DFT results

[r2SCAN+rVV10] ordered HgTe0.75S0.25 [I-42m]: computed band gap = 0.00 eV
[r2SCAN+rVV10] YbAgS2 (ytterbium silver sulfide) [I4_1/amd]: volume = 20.6 Å³/atom; vs measured: volume 21.16 Å³/atom (diffraction)
[DFT (r2SCAN)] Nb8Ni2PdSb4 (niobium nickel palladium antimonide) [I-42m], Ne(i): binding energy of one added Ne atom = -2.82 eV, volume that one added Ne atom takes up = 10.8 Å³, change of the cell's net moment with one Ne atom added = 0.00 μB
[DFT (r2SCAN)] Sm-Pt-Zn compound SmPt3Zn2 [P6/mmm]: shear modulus = 77 GPa, Young's modulus = 201 GPa